Simulation summary

Compound & Symmetry & Case & Functional & Remark & Result & expt. \\
\hline
trigonal Cd$_2$HgZn$_3$S$_6$ & P3m1 & -2% biaxial strain in the (10-10) plane & DFT (r2SCAN) & - & volume 22.0 Å³ per atom & - \\
B2 CoFe & Pm$\bar{3}$m & - & hybrid DFT (HSE06) & - & volume 11.8 Å³ per atom & volume = 11.66 Å³/atom (diffraction) \\
trigonal ScCuSSe & P3m1 & on the lattice of LuCuSSe & HSE03 & - & calculated band gap 1.69 eV & - \\
rhombohedral H$_6$O$_2$ICl & R3m & - & PBEsol+D3(BJ) & - & static dielectric constant 5.0 & - \\
PbGeSi3 & R3m & on the lattice of SnGeSi3 & PET-OMat-S (machine-learned potential) & without LO-TO splitting & highest zone-center phonon frequency 470 cm⁻¹ & - \\
Ca2Cu2AsSb & P-6m2 & +1.2% biaxial strain in the (10-10) plane & hybrid DFT (HSE06) & doubtful & calculated band gap 0.26 eV & - \\
NiAs-type TiAs & - & at 4 GPa & vdW-DF3-opt1 & - & volume 16.8 Å³ per atom & - \\
orthorhombic CoPt & Pmma & - & HISS & not the ground state & calculated band gap 0.00 eV & CoPt (P4/mmm): band gap = 0 eV (metallic, no gap) \\
cubic TiAgAl$_2$ & Fm$\bar{3}$m & - & EAM (force field) & without LO-TO splitting & highest zone-center phonon frequency 225 cm⁻¹ & - \\
cubic ScTiW$_4$ & F$\bar{4}$3m & - & DFT-PBEsol & - & bulk modulus 213 GPa & - \\
orthorhombic MnIrPtAu & Pmmm & - & DFT-PBEsol & - & volume 14.7 Å³ per atom & - \\
rhombohedral KPtF$_6$ & R$\bar{3}$ & - & rVV10 & doubtful: it includes the strain energy of another functional's geometry & formation energy -1.86 eV per atom & - \\
MoAs2 & C2/m & at 20 GPa & DFT-PBEsol & - & density of states within about 0.2 eV of the Fermi level 0.280 states/eV per atom; shear modulus (Hill average) 121.9 GPa; Young's modulus (Hill average) 313.5 GPa; Poisson's ratio (Hill average) 0.286; longitudinal speed of sound in a polycrystal 6.696 km/s; transverse speed of sound in a polycrystal 3.665 km/s & - \\
MgZnTh2N4 & Pmm2 & - & revTPSS & - & hole mass (harmonic mean over directions) 1.299 m_e & - \\
trigonal NaAgPtF$_6$ & P312 & - & r²SCAN+D3(BJ)-ATM & doubtful & hole mass (harmonic mean over directions) 7.486 m_e & - \\
rhombohedral Zr$_3$S$_2$Se$_4$ & R3 & - & PET-OMat-S+D3(BJ) (machine-learned potential) & - & volume 23.6 Å³ per atom & - \\